Calculated properties

According to DFT-PBEsol, B2 CoFe has a net magnetic moment μ of 2.24 μB/atom. In experiments on it, the saturation moment per atom is 2.42 μB (magnetization). At the RPBE level, a B-on-Si substitution in TaSiC<sub>2</sub> (space group P3m1, trigonal) (25% B doping) shows an electronic DOS in a window of about ±0.4 eV centered on the Fermi energy of 0.367 states/eV per atom. According to PBEsol+D3(BJ), Bi<sub>4</sub>AsTeSe<sub>3</sub>Br (space group Cm, monoclinic) has a ΔE<sub>mix</sub> vs. C2/m Bi<sub>4</sub>AsTe<sub>4</sub>Br and C2/m Bi<sub>4</sub>AsSe<sub>4</sub>Br of 5.826 meV atom⁻¹. According to DFT-PBEsol, the (11-20) face of Ga<sub>2</sub>TeSe (space group R-3m, rhombohedral) (7.9 Å thick film) has a nearest-neighbor distance averaged over all atoms of 2.632 angstrom, a separation of the film's two opposite outermost atomic planes of 6.927 angstrom and a minimum atomic pair distance r<sub>min</sub> of 2.581 angstrom. According to DFT-HSE06, HfZrSi2S2 (space group P4mm) has a calculated gap between the highest occupied and lowest unoccupied levels of 0.031 eV. According to PW91, the (010) surface of Cd3SSeTe (space group Imm2) (8.9 Å film) has an IP of 5.48 eV. According to HSE06@PBE, the (11-20) face of MgCdZnTe<sub>3</sub> (space group P3m1, trigonal) (9.1 Å thick film) has an IP of 5.92 eV. According to DFT-r2SCAN, Cd<sub>4</sub>HgTe<sub>3</sub>Se<sub>2</sub> (space group Imm2, orthorhombic) has an average distance between Se and its 4 nearest neighbours of 2.688 angstrom. At the DFT-PBEsol level, PdPt7Se8 (space group Pm) shows a crystal density of 11.21 g/cm3, a nearest-neighbor distance averaged over all atoms of 2.430 angstrom, a cell length a of 6.703 angstrom, a lattice parameter b of 6.919 angstrom, a c-axis lattice parameter of 6.718 angstrom and a β (conventional cell) of 90.10 degrees. According to DFT-PBE, a Sn-on-Ga substitution (site 1 of 2) in InGa<sub>2</sub>Al<sub>2</sub>As<sub>5</sub> (space group R3m, rhombohedral) (25% Sn doping) (remark: doubtful) has a total spin moment m<sub>s</sub> of the cell of 0.361 Bohr magnetons and a maximum local spin moment of 0.093 Bohr magnetons. At the DFT-HSE06 level, the (11-20) face of SnGe<sub>2</sub>SeTe<sub>2</sub> (space group P3m1, trigonal) (8.3 Å thick film) shows a calculated electronic band gap of 0.94 eV. According to DFT-PBE, BaSrZr<sub>2</sub>O<sub>6</sub> (space group P4/mmm, tetragonal) has a ΔE<sub>mix</sub> vs. Pm-3m BaZrO<sub>3</sub> and Pm-3m SrZrO<sub>3</sub> of 1.181 meV atom⁻¹. At the DFT (LDA) level, the (010) face of Zr<sub>2</sub>CoP (space group P2<sub>1</sub>/m, monoclinic) (3.6 Å thick film) shows a WF of 3.78 eV. At the PBE0@PBE level, the (100) surface of Li3PS4 (space group I-42m) (13.9 Å film) shows a calculated minimum direct energy gap of 4.098 eV. According to DFT (LDA), a two-dimensional crystal of Ti<sub>5</sub>AlI<sub>2</sub> (space group I4/mmm, tetragonal) (thickness of 2 layers) has an electronic DOS in a window of about ±0.2 eV centered on the Fermi energy of 1.017 states/eV per atom. At the rSCAN level, GeSiCSn (space group R3m) shows a calculated electronic band gap of 0.00 eV.